Q: What does DFT (r2SCAN) give for an isolated sheet of chromium triiodide?
A: The lattice constant a is 6.975 Å and the height between the outermost atoms is 3.133 Å.

Task: estimate the hybrid DFT (HSE06) result for Bi substituting for Te ($\mathrm{Bi_{Te}}$) (6-fold site) in orthorhombic La$_{2}$Te$_{3}$MoO$_{12}$ in Pnma, orthorhombic (substitution level 1/12).
Answer: lattice constant a 7.433 Å, lattice constant b 11.72 Å, lattice constant c 13.70 Å, mean distance from the doped site to its 2 nearest neighbours 2.036 Å and change in volume per atom 0.661 %

Q: What does DFT (r2SCAN) give for monoclinic ZnCd$_{3}$Mg$_{2}$Te$_{6}$ in Cm, monoclinic?
A: The lattice constant a is 15.12 Å, the lattice constant b is 4.557 Å, the lattice constant c is 12.94 Å and the β of the conventional cell is 115.2 °.

Task: estimate the DFT (PBEsol) result for AlFe$_{2}$B$_{2}$ MAB phase.
Answer: lattice constant a 2.900 Å, lattice constant b 11.00 Å, lattice constant c 2.816 Å, density 5.925 g/cm³, mean distance to the nearest neighbour 2.001 Å and mean distance from Fe to its 6 nearest neighbours 2.134 Å
In experiments on it, a = 2.926, b = 11.032, c = 2.868 Å (powder XRD, on the paper's own axes).

Q: What does DFT (r2SCAN) give for rhombohedral tungsten trioxide in R$\bar{3}$c, rhombohedral?
A: The lattice constant a is 5.253 Å and the mean distance from W to its 6 nearest neighbours is 1.906 Å.

Q: What does DFT (r2SCAN) give for N substituting for O ($\mathrm{N_{O}}$) in cubic Pd$_{6}$AgYO$_{8}$ in Pm$\bar{3}$, cubic (substitution level 1/16)?
A: The lattice constant a is 5.776 Å, the mean distance from the doped site to its 3 nearest neighbours is 1.971 Å and the change in volume per atom is -0.026 %.

Task: estimate the DFT (PBEsol) result for monoclinic Ge$_{6}$S$_{3}$Se$_{2}$Te in Cm, monoclinic.
Answer: lattice constant a 12.89 Å, lattice constant b 3.880 Å, lattice constant c 11.24 Å and β of the conventional cell 112.1 °

Task: estimate the DFT (r2SCAN) result for Se substituting for P ($\mathrm{Se_{P}}$) (site 2 of 2) in orthorhombic Ga$_{4}$NP$_{3}$ in Pmm2, orthorhombic (substitution level 1/12).
Answer: lattice constant a 3.723 Å, lattice constant b 7.481 Å, lattice constant c 5.157 Å, mean distance from the doped site to its 4 nearest neighbours 2.533 Å and change in volume per atom 1.328 %

Task: estimate the DFT (r2SCAN) result for P substituting for C ($\mathrm{P_{C}}$) (next to 2 Mo, 1 Ti and 3 Zr) in triclinic MoTiZr$_{2}$C$_{4}$ in P$\bar{1}$, triclinic (substitution level 1/16).
Answer: lattice constant a 3.249 Å, lattice constant b 5.573 Å, lattice constant c 5.589 Å, mean distance from the doped site to its 6 nearest neighbours 2.468 Å and change in volume per atom 3.259 %

Task: estimate the r2SCAN+D3(BJ) result for vanadium substituting for Hf in monoclinic HfCl$_{2}$Br$_{2}$ in P2/c, monoclinic (substitution level 1/6).
Answer: lattice constant a 6.308 Å, lattice constant b 7.887 Å, lattice constant c 6.145 Å, mean distance from the doped site to its 6 nearest neighbours 2.399 Å and change in volume per atom -2.137 %

Q: What does DFT (r2SCAN) give for TiVO4 in Pmc21?
A: The lattice constant a is 3.708 Å, the lattice constant b is 8.931 Å, the lattice constant c is 5.791 Å, the density is 2.820 g/cm³, the mean distance to the nearest neighbour is 1.794 Å and the mean distance from Ti to its 5 nearest neighbours is 1.896 Å.

Q: What does hybrid DFT (HSE06) give for Sb substituting for P ($\mathrm{Sb_{P}}$) in orthorhombic Zn$_{2}$PN$_{3}$ in Cmc2$_{1}$, orthorhombic (with 25% antimony)?
A: The lattice constant a is 9.525 Å, the lattice constant b is 5.522 Å, the lattice constant c is 5.057 Å, the mean distance from the doped site to its 4 nearest neighbours is 1.953 Å and the change in volume per atom is 5.770 %.

Q: What does r2SCAN+D3(BJ) give for triclinic Bi$_{3}$Sb$_{3}$Se$_{2}$Te$_{7}$ in P1, triclinic?
A: The lattice constant a is 4.281 Å, the lattice constant b is 10.61 Å and the lattice constant c is 11.34 Å.

Task: estimate the DFT (r2SCAN) result for tetragonal Mo$_{3}$B$_{2}$ in P4/mbm, tetragonal.
Answer: lattice constant a 6.013 Å and lattice constant c 3.143 Å
When it is measured, a = 6.002, c = 3.146 Å (D5a, tetragonal).

Task: estimate the DFT (r2SCAN) result for trigonal Ag$_{2}$PtMg$_{6}$ in P$\bar{3}$m1, trigonal.
Answer: lattice constant a 4.702 Å, lattice constant c 8.742 Å, density 5.522 g/cm³, mean distance to the nearest neighbour 2.742 Å and shortest distance between two atoms 2.634 Å

Q: What does DFT (r2SCAN) give for orthorhombic AlPt$_{2}$Sc$_{3}$ in Immm, orthorhombic?
A: The lattice constant a is 3.596 Å, the lattice constant b is 4.363 Å, the lattice constant c is 14.52 Å, the density is 8.051 g/cm³, the mean distance to the nearest neighbour is 2.713 Å and the mean distance from Al to its 12 nearest neighbours is 2.968 Å.

Task: estimate the DFT (r2SCAN) result for Fe substituting for Ru (next to 6 Sc and 2 Sn) in Sc2Ru3Sn in P-3m1 (1 in 18).
Answer: lattice constant a 4.558 Å, lattice constant c 5.422 Å, mean distance from the doped site to its 8 nearest neighbours 2.820 Å and change in volume per atom 0.188 %

Q: What does DFT (r2SCAN) give for Sn substituting for Bi ($\mathrm{Sn_{Bi}}$) in cubic Ga$_{4}$As$_{3}$Bi in P$\bar{4}$3m, cubic (substitution level 1/4)?
A: The lattice constant a is 5.826 Å, the mean distance from the doped site to its 4 nearest neighbours is 2.554 Å and the change in volume per atom is -0.716 %.

Q: What does DFT (PBEsol) give for Ge substituting for Sb (site 2 of 3) in La2MnPd3Sb4 in C222 (1 in 12) (remark: not the ground state)?
A: The lattice constant a is 6.422 Å, the lattice constant b is 6.439 Å, the lattice constant c is 10.65 Å, the mean distance from the doped site to its 4 nearest neighbours is 2.546 Å and the change in volume per atom is -1.332 %.

Q: What does DFT (PBEsol) give for Mg substituting for Bi ($\mathrm{Mg_{Bi}}$) (11-fold site) in trigonal Bi$_{2}$In$_{3}$AgAu$_{4}$ in P3m1, trigonal (substitution level 1/6)?
A: The lattice constant a is 4.582 Å, the lattice constant c is 12.66 Å, the mean distance from the doped site to its 11 nearest neighbours is 2.834 Å and the change in volume per atom is -2.703 %.

Task: estimate the DFT (r2SCAN) result for Si substituting for In ($\mathrm{Si_{In}}$) in rhombohedral Ga$_{5}$InP$_{6}$ in R3, rhombohedral (substitution level 1/4) (remark: doubtful: the k-mesh, or the interpolation on it, may be too coarse).
Answer: lattice constant a 6.742 Å and lattice constant c 19.05 Å

Q: What does DFT (r2SCAN) give for CoAl3 in P63/mmc?
A: The lattice constant a is 4.116 Å, the lattice constant c is 7.500 Å, the density is 4.222 g/cm³, the mean distance to the nearest neighbour is 2.416 Å and the shortest distance between two atoms is 2.376 Å.

Q: What does DFT (r2SCAN) give for Ni4Cu3Al in Pmm2?
A: The lattice constant a is 2.560 Å, the lattice constant b is 8.087 Å and the lattice constant c is 4.293 Å.

Q: What does DFT (r2SCAN) give for Ru substituting for Cu ($\mathrm{Ru_{Cu}}$) in tetragonal CuBS$_{2}$ in I$\bar{4}$2d, tetragonal (substitution level 1/10)?
A: The lattice constant a is 5.017 Å, the lattice constant c is 8.953 Å, the mean distance from the doped site to its 4 nearest neighbours is 2.292 Å and the change in volume per atom is 0.190 %.

Task: estimate the DFT (r2SCAN) result for rhombohedral Tl$_{3}$TeO$_{3}$F$_{3}$ in R3, rhombohedral.
Answer: lattice constant a 6.145 Å and lattice constant c 17.55 Å

Task: estimate the DFT (r2SCAN) result for rhombohedral Al$_{5}$Mo in R$\bar{3}$c, rhombohedral.
Answer: lattice constant a 4.902 Å and lattice constant c 26.21 Å
Measurements on it find a = 4.951, c = 26.23 Å (diffraction).

Task: estimate the DFT (r2SCAN) result for Cd substituting for Nb ($\mathrm{Cd_{Nb}}$) in A15 triniobium aluminide (substitution level 1/24).
Answer: lattice constant a 5.192 Å, mean distance from the doped site to its 14 nearest neighbours 3.065 Å and change in volume per atom 0.507 %

Task: estimate the DFT (r2SCAN) result for Ge substituting for Ga ($\mathrm{Ge_{Ga}}$) (site 1 of 2) in orthorhombic Ga$_{4}$BaO$_{7}$ in Pmn2$_{1}$, orthorhombic (with 12.5% germanium).
Answer: lattice constant a 13.13 Å, lattice constant b 5.270 Å, lattice constant c 5.055 Å, mean distance from the doped site to its 4 nearest neighbours 1.781 Å and change in volume per atom 2.226 %

Q: What does DFT (r2SCAN) give for tetragonal IrMn$_{2}$Hf$_{3}$ in P4/mmm, tetragonal?
A: The lattice constant a is 3.182 Å and the lattice constant c is 9.579 Å.

Q: What does DFT (r2SCAN) give for tetragonal IrCoSi$_{4}$ in P4/mmm, tetragonal?
A: The lattice constant a is 3.803 Å and the lattice constant c is 5.721 Å.

Task: estimate the DFT (PBEsol) result for U2AsN2 in P-3m1.
Answer: lattice constant a 3.776 Å and lattice constant c 6.643 Å
As measured, it has a = 3.833, c = 6.737 Å (Ce2O2S type).

Task: estimate the DFT (r2SCAN) result for Ni substituting for Co ($\mathrm{Ni_{Co}}$) in cubic CoThSb in F$\bar{4}$3m, cubic (substitution level 1/8).
Answer: lattice constant a 6.505 Å, mean distance from the doped site to its 8 nearest neighbours 2.839 Å and change in volume per atom 0.212 %